r2SCAN gives YInS3 [P212121] a volume of 22.1 Å³/atom.
r²SCAN+U predicts that AgCoF5 [C2/c, #15] (remark: without scattering by spins) has a lattice thermal conductivity along a at 300 K by the Boltzmann equation in r2SCAN+U of 2.28 W/(m K), a lattice thermal conductivity along b at 300 K by the Boltzmann equation in r2SCAN+U of 2.19 W/(m K), a lattice thermal conductivity along c at 300 K by the Boltzmann equation in r2SCAN+U of 2.20 W/(m K), a lattice thermal conductivity in its best direction at 300 K by the Boltzmann equation in r2SCAN+U of 2.61 W/(m K) and a mean lattice thermal conductivity with one isotope of each element at 300 K by the Boltzmann equation in r2SCAN+U of 2.04 W/(m K).
r2SCAN predicts that Sc2TcSi2 [C2/m, #12] has a shear modulus of 69 GPa and a Young's modulus of 174 GPa.
Boltzmann equation in r²SCAN+U gives NaMn3(CO3)4 [C2, #5] (temperature: 300) a mean width of the phonons, as a share of their frequency, at 300 K by the Boltzmann equation in r2SCAN+U of 8.03 %.
r²SCAN+rVV10 predicts that the (01-12) surface of TeO3 [R-3c] has a surface energy of 1.58 J/m2.
r²SCAN+rVV10 gives the (111) surface of CrB-type ZrAl [Cmcm] a work function of 4.21 eV.
r²SCAN+U, with PBEsol+U's ε∞ gives Sr5Mn5O13 [P4/m, #83] a static permittivity of 22.6.
PBEsol predicts that the (101) surface of Mg2Hg [Pnma] has a surface energy of 0.78 J/m2.
isotropic Eliashberg theory in r²SCAN gives ScZrN2 [P4/mmm] (spin-orbit: if heavy) a superconducting temperature by isotropic Eliashberg theory of 1.0 K.
Meep, on r²SCAN with the gap of HSE06 gives Cs2VCl6 [Fm-3m] a wire-grid extinction ratio at 193 nm of 15.0 dB and a wire-grid transmittance at 193 nm of 36 %.
r²SCAN+U predicts that NaCu3O2 [Ibam, #72] has an energy of formation of -0.86 eV/atom.
As measured, GaP (F-43m) has a volume of 20.24 Å³/atom (diffraction). r2SCAN gives GaP a volume of 20.2 Å³/atom.
r2SCAN gives Ti4NbGe3 [I4/mcm, #140] a density of 6.47 g/cm³, an energy above competing phases of 40 meV/atom, a cohesive energy of 5.28 eV/atom and a states at Fermi level of 0.67 per eV per atom.
r2SCAN gives RuAs4 [C2/m, #12] a net moment of 0.00 μB/atom.
r²SCAN+rVV10 gives LaSbS3 [P21/c] an energy of formation of -1.39 eV/atom.
r2SCAN gives Ti3W2O12 [Pbcn, #60] an energy of formation of -2.74 eV/atom.
strained cells' levels (r²SCAN, without spin-orbit coupling) predicts that SrZnOSe [P63mc, #186] has a holes' deformation potential of 2.6 eV.
r2SCAN predicts that NaAgGa2O4 [Pc, #7] (temperature: 300) has a lattice thermal conductivity in its best direction at 300 K by the Boltzmann equation in r2SCAN of 3.33 W/(m K), a mean lattice thermal conductivity with one isotope of each element at 300 K by the Boltzmann equation in r2SCAN of 3.05 W/(m K), a share of the heat-carrying phonons' scattering that is by four-phonon collisions at 300 K by the Boltzmann equation in r2SCAN of 14.7 %, a free path beyond which half of the heat is carried at 300 K by the Boltzmann equation in r2SCAN of 44.5 nm, a lattice thermal conductivity along a at 300 K by the Boltzmann equation in r2SCAN of 3.21 W/(m K) and a lattice thermal conductivity along b at 300 K by the Boltzmann equation in r2SCAN of 2.68 W/(m K).
HSE06 gives CsSmTe2 [P63/mmc, #194] (remark: 4f levels left out) a calculated band gap of 1.93 eV.
an optimally tuned hybrid (PBE-based, with a spin-orbit correction) predicts that GaAlN2 [P3m1, #156] has a calculated excess of the least direct gap over the band gap, by the optimally tuned hybrid of 0.00 eV.
r2SCAN gives G-phase Sc6Ni16Ge7 a bulk modulus of 162 GPa.
r2SCAN predicts that Er2Sc3S6 [C2/m, #12] has a shear modulus of 57 GPa and a Young's modulus of 140 GPa.
HSE06 predicts that Mg3Ga2Se6 [R3, #146] has a calculated least direct gap of 2.40 eV.
r2SCAN gives Ga2GeS [I-42d, #122] a bulk modulus of 65 GPa.